GFN1-xTB (tight binding) predicts that Si$_{5}$C$_{3}$Ge$_{2}$ (space group I$\bar{4}$m2, No. 119) (biaxially strained by +3% in the (001) plane, cell otherwise fixed) (remark: doubtful: so small a gap may close between the k-points) has a calculated bandgap energy of 0.0 eV.
PET-OMat-S (machine-learned potential) gives InBi (space group Immm, No. 71) a ΔE$_{f}$ of 0.0 eV per atom.
AM05 gives NaLiTa$_{2}$O$_{6}$ (space group R3, No. 146) (biaxial ε$_{∥}$ = -2%, (10$\bar{1}$0) plane) a hole conductivity effective mass (directional harmonic mean) of 2.683 m₀.
PET-MAD-S 1.6 (machine-learned potential) predicts that LiAgCl$_{2}$ (space group I4$_{1}$/amd, No. 141) has a c$_{44}$ of 8.32 GPa, a Poisson's ratio (Hill) of 0.368, a longitudinal wave speed c$_{L}$ in a polycrystal of 3.800 km s⁻¹, a shear sound speed (polycrystalline) of 1.738 km s⁻¹ and a Θ$_{D}$ (elastic) of 216.3 K.
DFT (PBEsol) gives WTiO$_{4}$ (space group Cmmm, No. 65) (biaxially strained by -1.5% in the (100) plane, cell otherwise fixed) a nearest-neighbor distance averaged over all atoms of 1.946 Å, a d$_{min}$(O–first shell) of 1.943 Å and a distance from O to its farthest first-shell neighbor of 1.994 Å.
WC gives K$_{2}$AgSb (space group Cmcm, No. 63) a hole conductivity effective mass (directional harmonic mean) of 1.299 m₀.
hybrid DFT (HSE06) gives Mg$_{2}$AsCl (space group R3m, No. 160) a calculated min. direct gap of 0.654 eV.
DFT (PBEsol) gives ordered Ta$_{1.5}$Nb$_{1.5}$Si (space group R32, No. 155) a volume per atom of 16 Å^3/atom.
DFT (PBEsol) gives Pb6SeS5 (space group C2/m) (+1.5% biaxial strain in the (010) plane) (remark: doubtful: the gap is so narrow that the bands may be inverted) a hole conductivity effective mass (directional harmonic mean) of 0.136 m₀.
CHGNet 0.3.0 (machine-learned potential) gives GaAl3N4 (space group P-43m) (at 16 GPa) a frequency of the lowest Γ-point optical mode (negative values denote imaginary frequencies) of 213.8 1/cm.
In the lab, unstrained AuCu (P4/mmm) shows a volume of 14.39 Å³/atom (diffraction). PET-OMat-S (machine-learned potential) predicts that L10 AuCu (biaxial ε$_{∥}$ = +1%, (001) plane) (remark: doubtful: it relaxed to a cell whose proportions differ from the given one's by over 8%) has a volume per atom of 15 Å^3/atom.
SevenNet-0 (machine-learned potential) gives MgCd$_{2}$Zn$_{3}$O$_{6}$ (space group C222, No. 21) a ΔE$_{f}$ of -1.5 eV per atom.
DFT (PBE) gives NiCu$_{2}$ (space group Fm$\bar{3}$m, No. 225) a volume per atom of 14 Å^3/atom.
optB88-vdW predicts that WSe$_{2}$ (space group P6$_{3}$/mmc, No. 194) (same cell size and shape as WS$_{2}$) has an average electron effective mass of 0.37 m₀.
rigid-ion Morse (force field) predicts that MgZn2O3 (space group P63mc) has a volume per atom of 12 Å^3/atom.
As measured, WP2 (C2/m) has a volume of 14.60 Å³/atom (diffraction). PET-OMat-S (machine-learned potential) gives WP2 (space group C2/m) a volume per atom of 15 Å^3/atom.
PET-OMAD-S (machine-learned potential) predicts that Sn4Ge3Si3 (space group Imm2) (+1.5% uniaxial strain along [001]) has a volume per atom of 26 Å^3/atom.
DFT (PBEsol) predicts that Pb3HfZr2O9 (space group P3m1) has a ΔE$_{f}$ of -2.6 eV per atom.
SevenNet-0 (machine-learned potential) gives Pt3Ge2 (space group Cmcm) (+1.2% uniaxial strain along [010]) an energy relative to the unstrained structure of 0.766 meV per atom and an axial stress under uniaxial loading (tensile positive) of 1.211 GPa.
DFT (r2SCAN) predicts that GeC (space group Cm, No. 8) has a ΔE$_{f}$ of 0.7 eV per atom.
DFT (PBE) gives TaNi$_{3}$Cu$_{3}$Ga (space group Pmmm, No. 47) (-2.4% uniaxial deformation along [100]) a calculated bandgap energy of 0.0 eV.
DFT (PBE) predicts that Ti$_{3}$WSi$_{8}$ (space group Amm2, No. 38) has a volume per atom of 14 Å^3/atom.
When HgSe (F-43m) is measured, the volume is 28.07 Å³/atom (diffraction). DFT (PBEsol) predicts that HgSe (space group P6$_{3}$mc, No. 186) has a volume per atom of 29 Å^3/atom.
DFT (PBEsol) predicts that CSi7 (space group Cm) (-1.5% biaxial strain in the (001) plane) has a distance from C to its farthest first-shell neighbor of 2.058 Å and an out-of-plane strain normal to (001) of 1.104 %.